DFT results

Crystal & Space group & Theory & Average volume per atom [A^3/atom] & lab value \\
\hline
cubic Sr2Si & Fm-3m & PBEsol & 36 & Sr2Si (Pnma): volume 33.35 Å³/atom (diffraction) \\